Compound  Space group  expt.  Functional  Result
SrRuO3  Pnma  ordered moment = 1.4 μB (for Ru, neutron powder diffraction), saturation magnetisation = 0.25 T (orthorhombic, 0 K)  DFT-r2SCAN  largest atomic moment 1.13 μB; magnetisation 0.38 T; size of the spin polarisation at Fermi level 100 %; lead of parallel spins over the best other order 35 meV per magnetic atom
orthorhombic RuTe2  -  -  DFT-HSE06  computed least direct gap 1.71 eV